First-principles data

## GaVO4 [Cmcm], +1.5% uniaxial strain along [100], other dimensions held
rSCAN results
calculated minimum direct band gap: 3.595 eV

## ordered FeSbSe$_{0.75}$S$_{0.25}$ [P1, no. 1]
PBEsol results
volume per atom: 17.1 Å^3/atom

## Mg$_{2}$Hf$_{2}$Sc [I4/mmm, no. 139]
r²SCAN results
lattice parameter a: 3.156 Å
unit-cell parameter c: 22.28 Å
density: 6.743 g/cc
mean nearest-neighbour distance: 3.134 Å

## AuPbBi [Fddd]
MACE-MPA-0 (machine-learned potential) results
bulk elastic modulus: 56 GPa

## In$_{2}$GaYN$_{4}$ [Amm2, no. 38]
HSE06 results
calculated energy gap: 1.27 eV

## Y3GaO6 [Cmc21]
HSE06 results
calculated minimum direct band gap: 5.607 eV
observed: band gap 5.49 eV (powder, UV-visible absorption)

## NdBi$_{2}$O$_{4}$Cl [P4/mmm, no. 123]
BEEF-vdW results
enthalpy of formation: -2.06 eV/atom

## Co$_{2}$NiIn$_{3}$ [P4/mmm, no. 123]
PBEsol+DMFT results
maximum long-time d-shell magnetic moment in the paramagnetic phase: 0.425 μ_B
largest instantaneous d-shell moment m$_{inst}$: 1.415 μ_B
quasiparticle mass renormalization: 1.770

## Au2SnSb [P4/mmm]
SevenNet-l3i5 (machine-learned potential) results
wavenumber of the lowest-lying optical phonon at the Brillouin zone centre (negative if imaginary): 21.19 cm^-1

## C$_{13}$H$_{10}$N$_{4}$O$_{5}$ [C2, no. 5], (010) biaxial strain, ε = -3%
rVV10 results
volume per atom: 9.3 Å^3/atom
observed: unstrained C13H10N4O5 (C2): volume 9.89 Å³/atom (120 K, diffraction)

## Nd2MnIr4As3 [P-4m2]
SevenNet-l3i5 (machine-learned potential) results
remark: doubtful: it relaxed to a cell whose proportions differ from the given one's by over 8%
enthalpy of formation: -0.71 eV/atom

## α-tetrathiafulvalene (C$_{6}$H$_{4}$S$_{4}$) [P2$_{1}$/c, no. 14], P = 2 GPa
rVV10 results
remark: without LO-TO splitting
highest phonon wavenumber at q = 0 (without LO–TO splitting): 3155 cm^-1